Calculated properties

Within B3LYP, orthorhombic RhGe (rhodium monogermanide) in Pnma is found to have a lattice constant a of 5.702 Å, a lattice constant b of 3.424 Å and a lattice constant c of 6.468 Å. In experiments on RhGe (Pnma), a = 5.704, b = 3.215, c = 6.504 Å (orthorhombic MnP-type, Pnma setting, single crystal X-ray diffraction, on the paper's own axes).